Calculated properties

Mo1 P1 Zr1 [P-62m], (0001)-plane biaxial strain: +0.8% / DFT (PBE) / theoretical band gap: 0.00 eV
BaPbSn2O6 [Amm2], +1% biaxial strain in the (001) plane, other dimensions held / DFT (PBE) / theoretical band gap: 0.83 eV
Ag1 Cl1 In1 P1 [P3m1], (10-10)-plane biaxial strain: +1.5% / HSE06@PBE / theoretical band gap: 1.38 eV
Al4 O5 [Cmcm], pressurized to 10 GPa / HSE06@PBE / theoretical band gap: 1.55 eV
Ga2 S1 Se1 [P3m1], +3% [1-100] uniaxial strain, lateral dimensions fixed / PBE+D3(BJ) / theoretical band gap: 0.71 eV
TiCoPtAl [Pmmm], -2.4% biaxial strain in the (001) plane / DFT (PBEsol) / theoretical band gap: 0.00 eV
Ag2Bi2S3Te3 [Cm] / r2SCAN meta-GGA (remark: doubtful: the gap is so narrow that the bands may be crossed or inverted) / theoretical band gap: 0.11 eV
N8 Nb5 Ta2 V1 [P3m1] / DFT (PBE) / theoretical band gap: 0.00 eV
TiO2(B) [C2/m] / DFT (PBE) / theoretical band gap: 2.85 eV [experiment: band gap = 3.0 eV (TiO2 (B), n-type)]
carbon dioxide [Ima2], (010)-plane biaxial strain: -2% / DFT (PBEsol) / theoretical band gap: 7.15 eV
Cl2 Cs1 K1 [R-3m], (0001)-plane biaxial strain: +0.5% / GW (G₀W₀@PBE) / theoretical band gap: 7.65 eV
Cd1 Mg1 O4 Zn2 [Amm2] / DFT (PBE) / theoretical band gap: 0.82 eV
cubic perovskite yttrium orthoaluminate [Pm-3m] / DFT-LDA / theoretical band gap: 2.72 eV
high-temperature hexagonal cesium copper trichloride / PBEsol+D3(BJ) / theoretical band gap: 0.00 eV [experiment: CsCuCl3 (perovskite): optical gap = 2.2 eV (film, direct, UV-Vis Tauc plot)]
O6 Rb1 Ru2 Sb1 [P4/mmm] / optB86b-vdW / theoretical band gap: 0.00 eV
Mn2 Se1 Te1 [R3m], spin-unpolarized / HSEsol / theoretical band gap: 0.00 eV [experiment: Mn2 Se1 Te1 (alloy, P63mc): band gap = 2.7 eV (film, UV-visible optical transmission)]